compound & symmetry & case & theory & remark & result & experimental value \\
\hline
PbSrHf₂O₆ & Amm2 & - & MACE-MPA-0 (machine-learned potential) & without LO-TO splitting & ω_max(Γ) 756 cm^-1 & - \\
Mg₄Sn₃SiP₈ & P3m1 & - & PBE & - & theoretical density 3.069 g/cm^3; mean nearest-neighbour (NN) spacing 2.419 Å; length of lattice vector a 8.204 Å; c-axis length 6.768 Å; first-shell ⟨d⟩ at the P site 2.468 Å & - \\
Be (beryllium) & P6₃/mmc & - & r2SCAN+rVV10 & - & lowest q = 0 optical phonon frequency ν_opt (minus sign if imaginary) 475.4 cm^-1 & - \\
Cd₃ZnTe₄ & Pm & - & r²SCAN & - & calculated minimum direct band gap 1.223 eV & - \\
Ge2InSbSe5 & R3m & - & rev-vdW-DF2 & - & V/N 25.3 Å³ per atom & - \\
SnGeSi₂O₈ & Immm & external pressure of 9 GPa & PET-OMAD-S (machine-learned potential) & - & V/N 9.0 Å³ per atom & - \\
HgAl₃ & P6̄m2 & - & LDA & without LO-TO splitting & ω_max(Γ) 314 cm^-1 & - \\
MoCrGe₂S₂ & P2/m & - & PBEsol & - & average DOS within approximately ±0.4 eV of the Fermi level 0.609 states/eV per atom; highest spin magnetic moment among all atomic sites 1.319 μ_B & - \\
cubic calcium titanate & - & external pressure of 1.5 GPa & HSEsol & - & calculated minimum direct band gap 3.762 eV & CaTiO3 (orthorhombic perovskite, Pnma) at ambient pressure: smallest direct gap 3.5 eV (Gamma-Gamma, approximate) \\
WMoS₄ & P6̄m2 & +3% isotropic strain within the (0001) plane & PBE+D3(BJ) & doubtful & average high-frequency dielectric constant 12.69 & - \\
AsTaO₄ & Cmmm & - & PBEsol & - & V/N 12.0 Å³ per atom & - \\
tetragonal perovskite SrNbO₃ & I4/mcm & - & SevenNet-l3i5 (machine-learned potential) & - & V/N 13.6 Å³ per atom & SrNbO3 (Pnma): volume 13.07 Å³/atom (diffraction) \\
Ga₂AlPAs₂ & Imm2 & +1% isotropic strain within the (001) plane & PBE & doubtful & average high-frequency dielectric constant 11.67; orientationally averaged refractive index in the long-wavelength limit 3.416 & - \\
Mg₂Zn₃O₅ & I4̄m2 & external pressure of 6 GPa & rigid-ion Morse (force field) & - & V/N 11.4 Å³ per atom & - \\
ZnZrI₆ & R3 & +4.5% [112̄0]/[11̄00] shear strain & LDA & doubtful & conduction-band effective mass 0.55 m_0 & - \\
Rb2SnAs2 & Ibam & - & r²SCAN & - & formation energy from the elements -0.55 eV atom⁻¹ & - \\
purple plague (AuAl₂) & - & +0.5% strain applied along the [111] axis & EAM (force field) & - & lowest q = 0 optical phonon frequency ν_opt (minus sign if imaginary) 166.9 cm^-1 & - \\
BaSnZr₂O₆ & P4/mmm & - & PBE & - & calculated E_gap 3.09 eV & - \\
ZrSi (zirconium monosilicide) & Pnma & in the IrSi lattice & PBEsol & - & average DOS within approximately ±0.4 eV of the Fermi level 0.757 states/eV per atom & - \\
LuGdTe₂ & R3̄m & - & PET-OMat-S (machine-learned potential) & - & lowest q = 0 optical phonon frequency ν_opt (minus sign if imaginary) 67.80 cm^-1 & - \\
rutile-type silica & - & +3.6% [100]/[001] shear strain & GW (G₀W₀@PBE) & - & calculated E_gap 8.49 eV & unstrained SiO2 (P42/mnm): optical gap 8.75 eV (single crystal, 290 K, optical absorption threshold) \\
L12-ordered Fe₃Pt & - & +1% isotropic strain within the (001) plane & PBEsol & - & net spin moment 2.10 Bohr magnetons per atom & unstrained Fe3Pt (Cu3Au (L1_2) type, ordered, Pm-3m): saturation moment per atom 2.2 μB (extrapolated to 0 K, magnetization) \\
SrPbTi₂O₆ & Pmm2 & - & MACE-MPA-0 (machine-learned potential) & - & isotropic shear modulus μ (Hill approximation) 49.83 GPa; Hill Young's modulus EH 123.7 GPa; Poisson's ratio (Hill) 0.241; longitudinal acoustic velocity (polycrystalline average) 4.821 km s⁻¹; aggregate shear-wave velocity VS 2.816 km s⁻¹; Debye temperature from elastic constants 396.9 K & - \\
KBiTi2O6 & Amm2 & - & LAK & - & calculated minimum direct band gap 3.547 eV & K0.5Bi0.5TiO3 (alloy, P4mm): optical gap 3.01 eV (ceramic, direct-gap Tauc plot, UV-visible Tauc plot) \\